| Formula | Symmetry | Case | experimental value | Method | Remark | Result |
|---|---|---|---|---|---|---|
| monoclinic CoPtGeSi | P2$_1$, #4 | -1.2% uniaxial strain along [100] | - | GGA-PBE | - | calculated energy band gap 0.00 eV |
| monoclinic Co$_{10}$Pt$_5$Ni | Pm, #6 | - | - | GGA-PBEsol | - | net magnetization 1.28 μB/atom |
| BaAgAs | P63/mmc | - | a = 4.613, c = 8.896 Å (diffraction) | GGA-PBE | - | unit cell dimension a 4.660 angstrom; cell length c 9.094 angstrom; theoretical density 6.216 g/cm³; mean nearest-neighbour distance 2.968 angstrom; shortest As nearest-neighbour distance 2.691 angstrom; maximum distance from As to its first-shell neighbors 2.691 angstrom |
| tetragonal SnSiTe | P4/nmm, #129 | +2.4% biaxial strain in the (001) plane, other dimensions held | - | rev-vdW-DF2 | - | mean density of states in a window of roughly ±0.2 eV centred on E$_F$ 0.473 states/eV per atom; direction-averaged in-plane stress σ$_{ip}$ (positive for tension) 2.636 GPa |
| hexagonal MnGa$_2$GeO$_6$ | P$\bar{6}$m2, #187 | - | - | revTPSS | - | mean density of states in a window of roughly ±0.2 eV centred on E$_F$ 0.094 states/eV per atom; spin polarization around the Fermi energy 33.94 %; maximum spin magnetic moment on a single atom 4.003 Bohr magnetons |
| tetragonal Cs$_5$SrCaP$_3$ | I$\bar{4}$m2, #119 | - | - | PET-OMat-S+D3(BJ) (machine-learned potential) | without LO-TO splitting | highest phonon wavenumber at q = 0 (without LO–TO splitting) 212 cm^-1 |
| orthorhombic YScGaN$_3$ | Cmmm, #65 | - | - | HSE | - | calculated energy band gap 1.56 eV |
| monoclinic ordered W$_{0.75}$Mo$_{0.25}$S$_{1.5}$Te$_{0.5}$ | Pm, #6 | +1.5% biaxial strain in the (001) plane | - | PET-OMAD-S+D3(BJ) (machine-learned potential) | - | energy relative to the unstrained structure 6.192 meV atom⁻¹; direction-averaged in-plane stress σ$_{ip}$ (positive for tension) 3.545 GPa |